formula	space group	case	functional	remark	calculated Eg^dir [eV]	lab value
SnZrHfS6	P3m1	-	HSE06@PBE	-	2.530	-
rock-salt NaBr	Fm-3m	-	PBE+D3(BJ)	-	4.256	band gap 7.5 eV (NaCl structure)
Al2SiO5	Cmcm	-	HSE06@PBE	-	7.256	Al2SiO5 (Pnma): band gap 9.1 eV (single crystal, XPS valence edge plus core-level electron energy loss onset)
SnO2	P3221	-	HSE06	-	3.356	SnO2 (rutile, P42/mnm): band gap 3.6 eV (single crystal)
Sb6STe8	-	two-dimensional crystal	PBEsol	-	0.816	-
MoW3S5Se3	Pm	at 2 GPa	rev-vdW-DF2	-	1.236	-
SiGe	Cm	+3% [100] uniaxial strain	HSE06@PBE	doubtful: the step to a band edge, which was taken from another method's bands, may not hold here	0.733	-
BiLi3	P63/mmc	-1.6% [0001] uniaxial strain	GW (G0W0@PBE)	-	1.497	-